{"compound": "MgHgS2", "space_group": "R3m", "system": "-1.5% biaxial strain parallel to (0001)", "method": "r2SCAN", "lattice parameter a [Å]": 4.046, "c-axis lattice parameter [Å]": 20.22, "density [g/cc]": 5.022, "⟨dNN⟩ [Å]": 2.469, "minimum first-shell distance around Hg [Å]": 2.546, "d_max from Hg to its first coordination shell [Å]": 2.546}
{"compound": "Pb3HfSn2O9", "space_group": "P4/mmm", "method": "PBE", "lattice parameter a [Å]": 4.144, "c-axis lattice parameter [Å]": 12.35, "density [g/cc]": 9.249, "⟨dNN⟩ [Å]": 2.232, "minimum first-shell distance around Sn [Å]": 2.048, "d_max from Sn to its first coordination shell [Å]": 2.072}
{"compound": "FeTaS4", "space_group": "P-6m2", "system": "+1.5% biaxial strain in the (0001) plane", "method": "PBE+D3(BJ)", "lattice parameter a [Å]": 3.281, "c-axis lattice parameter [Å]": 11.37, "density [g/cc]": 5.721, "⟨dNN⟩ [Å]": 2.376, "minimum first-shell distance around Ta [Å]": 2.462, "d_max from Ta to its first coordination shell [Å]": 2.462}
{"compound": "Co4NiAl5", "space_group": "P4/m", "method": "PBE", "lattice parameter a [Å]": 6.418, "c-axis lattice parameter [Å]": 2.862, "density [g/cc]": 6.048, "⟨dNN⟩ [Å]": 2.478, "minimum first-shell distance around Al [Å]": 2.473, "d_max from Al to its first coordination shell [Å]": 2.906}
{"compound": "MgGeN2", "space_group": "Ima2", "method": "PBE", "lattice parameter a [Å]": 5.536, "lattice parameter b [Å]": 7.520, "c-axis lattice parameter [Å]": 5.291, "density [g/cc]": 3.768, "⟨dNN⟩ [Å]": 1.893, "measured": "MgGeN2 (Pna21): density 4.41 g/cm³ (X-ray density, X-ray powder diffraction)"}
{"compound": "CdB2HfO6", "space_group": "R-3", "system": "at 3 gigapascals", "method": "PBEsol", "lattice parameter a [Å]": 4.886, "c-axis lattice parameter [Å]": 15.39, "density [g/cc]": 6.397, "⟨dNN⟩ [Å]": 1.539, "minimum first-shell distance around O [Å]": 1.377, "d_max from O to its first coordination shell [Å]": 1.377}
{"compound": "Ba3HgMnO6", "space_group": "R-3c", "method": "PBE+U", "lattice parameter a [Å]": 10.16, "c-axis lattice parameter [Å]": 12.06}
{"compound": "Ag5CuSn6", "space_group": "P-3m1", "method": "LDA", "lattice parameter a [Å]": 4.243, "c-axis lattice parameter [Å]": 16.10, "density [g/cc]": 8.697, "⟨dNN⟩ [Å]": 2.712, "minimum first-shell distance around Sn [Å]": 2.702, "d_max from Sn to its first coordination shell [Å]": 2.835}
{"compound": "HfSnS4", "space_group": "P2/m", "method": "r2SCAN+rVV10", "lattice parameter a [Å]": 5.932, "lattice parameter b [Å]": 3.636, "c-axis lattice parameter [Å]": 6.377, "density [g/cc]": 5.138, "⟨dNN⟩ [Å]": 2.546, "angle between the a and c axes of the conventional cell [degrees]": 91.26}
{"compound": "Fe7Ni", "space_group": "P4/mmm", "method": "PBE", "lattice parameter a [Å]": 2.856, "c-axis lattice parameter [Å]": 11.34, "density [g/cc]": 8.072, "⟨dNN⟩ [Å]": 2.465, "minimum first-shell distance around Fe [Å]": 2.462, "d_max from Fe to its first coordination shell [Å]": 2.477}
{"compound": "Mn6MgInC2", "space_group": "Fm-3m", "system": "spin polarization neglected", "method": "PBEsol", "lattice parameter a [Å]": 7.624, "density [g/cc]": 7.385, "⟨dNN⟩ [Å]": 2.064}
{"compound": "HfSi2N4", "space_group": "Cc", "system": "at 2 gigapascals", "method": "PBEsol", "lattice parameter a [Å]": 6.178, "lattice parameter b [Å]": 9.557, "c-axis lattice parameter [Å]": 5.667, "density [g/cc]": 6.579, "⟨dNN⟩ [Å]": 1.758, "minimum first-shell distance around N [Å]": 1.666}
{"compound": "TiNb2MoN4", "space_group": "P3m1", "system": "+0.5% biaxial strain in the (11-20) plane", "method": "r2SCAN", "lattice parameter a [Å]": 2.916, "c-axis lattice parameter [Å]": 11.39, "density [g/cc]": 7.672, "⟨dNN⟩ [Å]": 2.181, "minimum first-shell distance around Ti [Å]": 2.156, "d_max from Ti to its first coordination shell [Å]": 2.181}
{"compound": "Ti3CN2", "space_group": "P-3m1", "system": "+1% biaxial strain parallel to (11-20)", "method": "PBE", "lattice parameter a [Å]": 3.043, "c-axis lattice parameter [Å]": 7.479, "density [g/cc]": 5.125, "⟨dNN⟩ [Å]": 2.132, "minimum first-shell distance around N [Å]": 2.126, "d_max from N to its first coordination shell [Å]": 2.187}
{"compound": "Ga3AlN4", "space_group": "Cm", "method": "LDA", "lattice parameter a [Å]": 11.56, "lattice parameter b [Å]": 3.139, "c-axis lattice parameter [Å]": 5.433, "density [g/cc]": 5.574, "⟨dNN⟩ [Å]": 1.905, "angle between the a and c axes of the conventional cell [degrees]": 118.0}
{"compound": "antifluorite Li2S", "method": "PBE", "lattice parameter a [Å]": 5.701, "density [g/cc]": 1.646, "⟨dNN⟩ [Å]": 2.469, "minimum first-shell distance around Li [Å]": 2.469, "d_max from Li to its first coordination shell [Å]": 2.469, "measured": "a = 5.708 Å (antifluorite), density 1.66 g/cm³"}
{"compound": "tetragonal WSi2", "space_group": "I4/mmm", "method": "PBEsol", "lattice parameter a [Å]": 3.204, "c-axis lattice parameter [Å]": 7.819, "density [g/cc]": 9.929, "⟨dNN⟩ [Å]": 2.595, "minimum first-shell distance around Si [Å]": 2.588, "d_max from Si to its first coordination shell [Å]": 2.623, "measured": "a = 3.218, c = 7.9 Å (tetragonal), density 9.8 g/cm³"}
{"compound": "Co3Ni2Si10", "space_group": "Immm", "system": "+2% biaxial strain parallel to (001)", "method": "r2SCAN", "lattice parameter a [Å]": 3.839, "lattice parameter b [Å]": 5.434, "c-axis lattice parameter [Å]": 18.57, "density [g/cc]": 4.929, "⟨dNN⟩ [Å]": 2.294, "minimum first-shell distance around Ni [Å]": 2.328}
{"compound": "Ag2SnMn3O8", "space_group": "Cmc21", "method": "PBE+U", "lattice parameter a [Å]": 5.950, "lattice parameter b [Å]": 11.40, "c-axis lattice parameter [Å]": 10.27}
{"compound": "Ge2SSe", "system": "sheet", "method": "PBE", "lattice parameter a [Å]": 3.845, "⟨dNN⟩ [Å]": 2.470, "geometric thickness (center to center of the outermost atoms) [Å]": 2.500}
{"compound": "LaLuO3", "space_group": "R-3c", "method": "PBE", "lattice parameter a [Å]": 5.962, "c-axis lattice parameter [Å]": 14.44, "density [g/cc]": 8.110, "⟨dNN⟩ [Å]": 2.225}
{"compound": "PdBr2", "space_group": "C2/c", "method": "PBE+D3(BJ)", "lattice parameter a [Å]": 12.68, "lattice parameter b [Å]": 3.941, "c-axis lattice parameter [Å]": 6.563, "density [g/cc]": 5.502, "⟨dNN⟩ [Å]": 2.453, "angle between the a and c axes of the conventional cell [degrees]": 101.5, "measured": "b = 3.96 Å (X-ray diffraction, on the paper's own axes); PdBr2 (P21/c): density 5.17 g/cm³ (289 K)"}
{"compound": "CrFe3O6", "space_group": "R3", "system": "-1% biaxial strain parallel to (0001)", "method": "PBE", "lattice parameter a [Å]": 4.967, "c-axis lattice parameter [Å]": 13.94, "density [g/cc]": 5.278, "⟨dNN⟩ [Å]": 1.927, "minimum first-shell distance around Cr [Å]": 1.923, "d_max from Cr to its first coordination shell [Å]": 2.001}
{"compound": "RuFe5Pt2", "space_group": "Cmmm", "method": "PBE", "lattice parameter a [Å]": 7.425, "lattice parameter b [Å]": 7.554, "c-axis lattice parameter [Å]": 3.761, "density [g/cc]": 12.13, "⟨dNN⟩ [Å]": 2.630, "minimum first-shell distance around Pt [Å]": 2.633}
{"compound": "WMoRuCo", "space_group": "Pmmm", "method": "PBEsol", "lattice parameter a [Å]": 3.730, "lattice parameter b [Å]": 3.802, "c-axis lattice parameter [Å]": 3.825, "density [g/cc]": 13.46, "⟨dNN⟩ [Å]": 2.663}
{"compound": "TiCoSi", "space_group": "P-62m", "system": "under uniaxial strain of -2% in the [1-100] direction", "method": "PBE", "lattice parameter a [Å]": 5.940, "c-axis lattice parameter [Å]": 3.740, "density [g/cc]": 5.812, "⟨dNN⟩ [Å]": 2.396, "minimum first-shell distance around Ti [Å]": 2.561, "d_max from Ti to its first coordination shell [Å]": 3.091}
{"compound": "FeNiCl4", "space_group": "C2/m", "system": "-1.6% uniaxial strain along [010]", "method": "rev-vdW-DF2", "lattice parameter a [Å]": 11.66, "lattice parameter b [Å]": 3.414, "c-axis lattice parameter [Å]": 6.088, "density [g/cc]": 3.565, "⟨dNN⟩ [Å]": 2.405, "minimum first-shell distance around Cl [Å]": 2.390}
{"compound": "β-Nb3Br8", "method": "PBE+D3(BJ)", "lattice parameter a [Å]": 7.054, "c-axis lattice parameter [Å]": 38.53, "density [g/cc]": 5.507, "⟨dNN⟩ [Å]": 2.619, "minimum first-shell distance around Nb [Å]": 2.563, "d_max from Nb to its first coordination shell [Å]": 2.863, "measured": "a = 7.08, c = 38.975 Å (diffraction), density 5.404 g/cm³ (β, X-ray density)"}
{"compound": "LiO8", "space_group": "C2/m", "system": "+2% biaxial strain parallel to (001)", "method": "PBE+D3(BJ)", "lattice parameter a [Å]": 8.150, "lattice parameter b [Å]": 6.101, "c-axis lattice parameter [Å]": 4.203, "density [g/cc]": 2.319, "⟨dNN⟩ [Å]": 1.348, "d_max from O to its first coordination shell [Å]": 1.260}
{"compound": "ZrPtS2Se2", "system": "sheet, +3% uniaxial strain along a shortest lattice vector", "method": "r2SCAN", "lattice parameter a [Å]": 3.786, "lattice parameter b [Å]": 6.059, "⟨dNN⟩ [Å]": 2.473, "geometric thickness (center to center of the outermost atoms) [Å]": 3.146, "minimum first-shell distance around S [Å]": 2.421, "d_max from S to its first coordination shell [Å]": 2.600}
{"compound": "BiTe", "space_group": "P-3m1", "system": "+1.6% biaxial strain in the (0001) plane", "method": "PBE+D3(BJ)", "lattice parameter a [Å]": 4.498, "c-axis lattice parameter [Å]": 23.37, "density [g/cc]": 8.190, "⟨dNN⟩ [Å]": 3.117, "minimum first-shell distance around Te [Å]": 3.090, "d_max from Te to its first coordination shell [Å]": 3.264, "measured": "unstrained BiTe (P-3m1): a = 4.422, c = 24.05 Å (diffraction); unstrained BiTe (tsumoite, P-3m1): density 8.16 g/cm³ (natural mineral, directly measured)"}
{"compound": "TiVWGe6", "space_group": "P2", "system": "under uniaxial strain of +2.4% in the [010] direction", "method": "PBE", "lattice parameter a [Å]": 4.861, "lattice parameter b [Å]": 6.861, "c-axis lattice parameter [Å]": 4.871, "density [g/cc]": 8.468, "⟨dNN⟩ [Å]": 2.672, "minimum first-shell distance around Ti [Å]": 2.698}